Simulation summary

The neutral Se vacancy (VSe) (site 1 of 3) in Ga2 Se3 (space group C2/m) (30-atom cell, Ga-rich growth conditions) was studied in HSE06+D3(BJ) (remark: doubtful: it includes the strain energy of another functional's geometry), where its E_f equals 1.73 eV.
The (0001) face of Pd3 Pt3 Rh1 (space group R-3) (film thickness 9.0 Å) was studied in DFT (r2SCAN), where its E_surf equals 1.69 J/m^2.
B at the C position (BC) in WC-type MoC (1 out of 18) was studied in DFT (r2SCAN), where its lattice parameter along the a axis equals 2.915 Å, its cell parameter along the c axis equals 2.823 Å, its average distance from the dopant site to its 6 nearest neighbors equals 2.216 Å and its ΔV/V (per-atom volumes) equals 0.533 %.
The (11-20) surface of Al5As2Sb3 (space group R3m) (4.2 Å film) was studied in HISS, where its EA equals 3.55 eV.
Within OFR2, Sc1 Ti2 Zn6 (space group P6/mmm) (remark: doubtful: it includes the strain energy of another functional's geometry) is found to have a ΔEf of -0.25 eV per atom.
An atomically thin sheet of In1 Si1 Te3 was studied in DFT (r2SCAN), where its lattice parameter along the a axis equals 7.111 Å and its thickness t measured between outermost atomic centres equals 3.777 Å.
Within mBEEF, Cl substituting for Te in Bi2O2Te (space group I4/mmm) (1 in 5) (remark: doubtful: it includes the strain energy of another functional's geometry) is found to have a substitution energy of -1.20 eV.
Within PBEsol+DMFT, a thin film exposing the (10-11) face of Al1 Fe3 Ge1 (film thickness ~8 Å, plane indexed on the ordered lattice) is found to have a largest long-lived d-shell local moment in the paramagnetic state of 1.910 Bohr magnetons and a largest instantaneous d-shell magnetic moment of 2.362 Bohr magnetons.
Within DFT (PBEsol), a neutral Au vacancy in Pd5AuCu2 (space group I4/mmm) (32-atom cell) is found to have a density of states within about 0.4 eV of the Fermi energy of 0.935 states/eV per atom.
Within HSE12s, the (10-10) surface of Cu5Si (space group P-62m) (7.6 Å film) (remark: doubtful) is found to have a density of states within about 0.2 eV of the Fermi energy of 0.293 states/eV per atom.
Within DFT (PBEsol), Al2 Co2 Cu1 (space group Fmmm) is found to have a V/N of 11.8 Å^3/atom.
As at the Si position (AsSi) (site 2 of 2) in Ge1 Pt10 Si4 (space group P-1) (1 out of 8) was studied in MACE-MPA-0 (machine-learned potential) (remark: doubtful), where its substitution energy equals 1.97 eV.
Within optB88-vdW, Na at the Sn position (NaSn) in A15 Mo3Sn (1 out of 8) is found to have a density of states within about 0.4 eV of the Fermi energy of 0.571 states/eV per atom.
The neutral Ca vacancy (VCa) in Ca1 La2 Zn3 (space group P4/mmm) (24-atom cell, μi = μi(pure element)) was studied in DFT (PBEsol), where its E_f equals 2.07 eV.
Within DFT-LDA, the (001) surface of K2Ag2GeS4 (space group Fddd) (20.7 Å film) is found to have a computed direct band gap of 1.760 eV.
Within evGW0@r2SCAN, Cd2 Mg2 Se3 Te1 (space group Cm) is found to have a computed maximum bandgap in the neighbourhood of the Fermi energy of 2.267 eV and a computed E_LUMO − E_HOMO of 2.267 eV.
Nb1 W3 (space group Fm-3m) was studied in DFT (r2SCAN), where its density of states within about 0.4 eV of the Fermi energy equals 0.392 states/eV per atom.
Within DFT (PBEsol), Au2 S3 Se1 Sn1 Sr1 (space group P1) is found to have an average distance between S and its 2 nearest neighbours of 2.384 Å.
Within hybrid DFT (HSE06), Ga4BiSb3 (space group P-43m) (remark: doubtful: it includes the strain energy of another functional's geometry) is found to have a ΔH_mix relative to GaSb (F-43m) and GaBi (F-43m) of 5.703 meV per atom.
Within DFT (r2SCAN), Ta5Mo2 (space group R-3m) is found to have a lattice parameter along the a axis of 4.624 Å, a cell parameter along the c axis of 19.56 Å, a D_calc of 15.08 g/cm³, a mean NN distance of 2.728 Å and a minimum atomic pair distance r_min of 2.694 Å.
Ir at the Pt position (IrPt) in O6 Pt1 Ra2 Sc1 (space group Fm-3m) (1 out of 4) was studied in v2-sregTM (remark: doubtful), where its electron spin polarization in an energy window around EF equals 12.93 % and its net spin magnetization integrated over the cell equals 2.352 Bohr magnetons.
Within hybrid DFT (HSE06), Ru at the Si position (RuSi) in beta-Y2Si2O7 (space group C2/m) (x_Ru = 16.7%) is found to have a computed maximum bandgap in the neighbourhood of the Fermi energy of 3.130 eV and a computed E_LUMO − E_HOMO of 3.130 eV.
Ge2 Si3 (space group I41) was studied in hybrid DFT (HSE06), where its computed maximum bandgap in the neighbourhood of the Fermi energy equals 1.060 eV and its computed E_LUMO − E_HOMO equals 1.060 eV.
The (010) face of Ba1 F4 Mg1 (space group Cmcm) (film thickness 7.2 Å) was studied in HISS+SOC, where its computed bandgap equals 9.64 eV. In the lab, bulk Ba1 F4 Mg1 (Cmc21) shows an optical gap of 9.5 eV (absorption onset from transmission and excitation spectra).
Within DFT (PBEsol), a neutral Hg-on-Cd antisite (HgCd) in As2 Cd1 Hg4 I4 (space group P21) (44-atom cell, μi = μi(pure element)) is found to have an E_f of 0.77 eV.
Within HSE06+D3(BJ), Ag at the Bi position (AgBi) (3-fold site) in laitakarite (Bi4Se3) (1 out of 16) is found to have a computed E_LUMO − E_HOMO of 0.000 eV.
The (100) face of La1 Rh9 Sc2 (space group C2/m) (film thickness 8.4 Å) was studied in PET-OMAD-S (machine-learned potential), where its E_surf equals 1.71 J/m^2.
Within DFT (r2SCAN), the (100) face of Au1 Co1 Hf2 (space group P21/m) (film thickness 10.0 Å) is found to have a mean NN distance of 2.605 Å, a geometric slab thickness excluding atomic radii of 8.954 Å and a minimum atomic pair distance r_min of 2.496 Å.
The (010) face of Al3 Co1 Ti4 (space group Cm) (film thickness 6.0 Å) was studied in HISS (remark: doubtful: it includes the strain energy of another functional's geometry), where its E_surf equals 2.03 J/m^2.
Within rev-vdW-DF2, Ag at the Ru position (AgRu) in Al2 Ru1 (space group I4/mmm) (1 out of 16) (remark: doubtful: it includes the strain energy of another functional's geometry) is found to have a substitution energy of 2.41 eV.
Within PET-OMAD-S (machine-learned potential), Zr substituting for Sc in La3ScZn4 (space group P4/mmm) (1 in 4) is found to have a substitution energy of 0.31 eV.
Cl6 Na2 Sn1 Sr1 (space group R3) was studied in B1WC, where its computed maximum bandgap in the neighbourhood of the Fermi energy equals 4.820 eV and its computed E_LUMO − E_HOMO equals 4.820 eV.